First-principles data

## SnGe₁₃ (I4̄m2, #119)
HSE06 hybrid DFT results
theoretical lowest direct band-gap energy E_dir: 0.429 eV

## Sn₅Ge₄C₃ (P3m1, #156)
HSE06 hybrid DFT results
DOS near EF (about ±0.4 eV): 0.316 states/eV per atom

## alpha-CO (P213), at 1 GPa
rVV10 results
average volume per atom: 17.4 Å^3/atom

## Hf₂Ga₂O₇ (C2/m, #12)
r2SCAN meta-GGA results
direction-averaged hole mass mh (harmonic mean): 1.753 m0

## gamma-C2S (Pnma, #62)
GW (G0W0 from r2SCAN) results
theoretical band gap: 6.74 eV

## In₅AgCa (P4/mmm, #123)
PET-OMat-S (machine-learned potential) results
shear modulus (VRH average): 14.97 GPa
VRH-averaged elastic modulus E: 39.59 GPa
single-crystal elastic constant C11: 60.70 GPa
single-crystal elastic constant C12: 20.18 GPa
single-crystal elastic constant C13: 28.82 GPa
single-crystal elastic constant C33: 57.17 GPa

## NaGaSe2 (I4/mcm)
HSE06 hybrid DFT results
theoretical band gap: 2.67 eV

## TaScMg₂O₆ (R3, #146), -0.75% biaxial strain in the (0001) plane
DFT (PBEsol) results
εs: 18.4

## lithium niobite (P6₃/mmc, #194), +2% biaxial strain in the (10-10) plane, other dimensions held
r2SCAN meta-GGA results
lowest zone-center optical phonon frequency (negative if imaginary): 59.60 cm^-1
ε∞ (isotropic average): 8.286
static refractive index n(0) averaged over directions: 2.878

## magnesium metasilicate post-perovskite, +3.38% shear strain between [010] and [100]
HISS results
theoretical lowest direct band-gap energy E_dir: 8.622 eV
strain-induced change in total energy: 2.377 meV/atom
shear stress σs: 2.808 GPa
experiment: unstrained MgSiO3 (enstatite, Pbca): band gap 8.8 eV (300 K, normal-incidence specular reflectance)

## B₄As₃P (P4̄3m, #215)
DFT (PBEsol) results
enthalpy of formation: -0.12 eV/atom

## InB₃Sb₂As₂ (Cm, #8)
PET-OMAD-S (machine-learned potential) results
remark: without LO-TO splitting
ω_max(Γ): 617 cm^-1

## Ruddlesden-Popper ZrBa₂O₄, -4.5% biaxial strain in the (001) plane
DFT (PBEsol) results
theoretical band gap: 3.31 eV

## PNO₂F₆ (C2/m, #12)
r2SCAN+D3(BJ) results
enthalpy of formation: -1.97 eV/atom

## TiGe (P2₁3, #198)
r2SCAN meta-GGA results
lowest zone-center optical phonon frequency (negative if imaginary): 54.19 cm^-1

## AlCrBi₂O₆ (R3, #146), on the lattice of Bi2CrGaO6
AM05 results
maximum spin magnetic moment on a single atom: 2.751 μ_B

## GaRbPH (P3m1, #156)
DFT (PBEsol) results
single-crystal elastic constant C13: 20.49 GPa
single-crystal elastic constant C33: 45.68 GPa
single-crystal elastic constant C44: 25.70 GPa
νH: 0.231
aggregate compressional wave velocity VP: 4.430 km s⁻¹
polycrystalline transverse sound velocity: 2.622 km s⁻¹

## ordered Ta₀.₇₅Nb₀.₂₅Pd₂ (C2/m, #12)
r2SCAN meta-GGA results
mean nearest-neighbour (NN) distance of tantalum for a coordination number of 12: 2.801 Å
mean nearest-neighbour (NN) distance of niobium for a coordination number of 12: 2.802 Å

## rock-salt sodium bromide (Fm3̄m, #225), at 3 GPa
DFT (PBEsol) results
average volume per atom: 23.4 Å^3/atom
experiment: NaBr (Fm-3m) at ambient pressure: volume 26.64 Å³/atom (diffraction)

## half-Heusler lithium magnesium nitride
DFT (PBEsol) results
theoretical lowest direct band-gap energy E_dir: 2.443 eV
experiment: LiMgN (alloy, Fm-3m): band gap 3.2 eV (photoacoustic spectroscopy)

## In2Al5P3As4 (R3m)
vdW-DF3-opt2 results
theoretical band gap: 1.31 eV

## HfPt6Si4 (P-6m2)
optB88-vdW results
enthalpy of formation: -0.66 eV/atom

## Cu₂HfSc₂ (P3̄m1, #164)
HSE06 hybrid DFT results
theoretical band gap: 0.00 eV

## ZnN₆ (P2₁/c, #14), +1.5% uniaxial strain along [010], other dimensions held
rVV10 results
strain-induced change in total energy: 0.325 meV/atom
tension-positive uniaxial stress: 0.483 GPa

## Ga5Al2P3Sb4 (R3m), at 4.5 GPa
PET-OMAD-S+D3(BJ) (machine-learned potential) results
average volume per atom: 22.6 Å^3/atom

## ordered ZnS₀.₂Se₀.₈ (R3m, #160)
DFT (PBEsol) results
theoretical lowest direct band-gap energy E_dir: 1.274 eV
experiment: ZnS0.2Se0.8 (P63mc): band gap 2.84 eV (nanostructure, UV-vis absorption edge)

## L12 Pt₃Fe (Pm3̄m, #221)
vdW-DF-cx results
remark: not the ground state
net magnetic moment μ: 1.06 μB/atom
experiment: Pt3Fe (disordered, Fm-3m): saturation moment per atom 1 μB (disordered by plastic deformation, 24.9 at.% Fe)

## Sn₂Cd₂SSe₂Te (Pmm2, #25)
r2SCAN meta-GGA results
remark: without LO-TO splitting
ω_max(Γ): 200 cm^-1

## NiVCaSb₂ (F222, #22)
r2SCAN meta-GGA results
DOS near EF (about ±0.4 eV): 0.497 states/eV per atom
spin polarization ratio near the Fermi energy: 9.27 %
maximum zone-centre vibrational frequency of the computational cell: 278.4 cm^-1
maximum spin magnetic moment on a single atom: 2.074 μ_B

## AlHfC₂ (P4/mmm, #123), +2.4% uniaxial strain along [001]
DFT (PBEsol) results
average volume per atom: 11.4 Å^3/atom

## Li3SeO4F (P-43m)
DFT (PBEsol) results
electron effective mass m*: 0.71 m0

## LaRh2Zn3 (P6/mmm)
PBEsol+DMFT results
theoretical band gap: 0.00 eV